Simulation summary

Within DFT-PBEsol, zinc-blende CdTe (#216) is found to have a cell volume per atom of 34.2 Å³ per atom. Experiment gives CdTe (F-43m) a volume of 34.01 Å³/atom (diffraction).
Within PW91, m-HfO$_{2}$ (ε$_{biax}$ = +2% in the (001) plane) is found to have a cell volume per atom of 12.0 Å³ per atom. Experimentally, unstrained HfO2 (P21/c) has a volume of 11.53 Å³/atom (diffraction).